At the DFT-LDA level, Ni6As2P (P-6) (+2.25% biaxial strain in the (0001) plane, other dimensions held) shows a calculated band gap Eg of 0.0 eV.
According to GGA-PBEsol, InGaAsSb (Cm, No. 8) (+3% (010) biaxial strain) has a calculated band gap Eg of 0.0 eV.
According to GW (G0W0 from PBE), RbLaTiO4 (I4mm, No. 107) has a calculated band gap Eg of 4.6 eV.
According to B3LYP, GaPO4 (C2221) (+1.6% uniaxial strain along [010], other dimensions held) has a calculated band gap Eg of 6.7 eV. As measured, unstrained GaPO4 (P3121) has a band gap of 7.1 eV.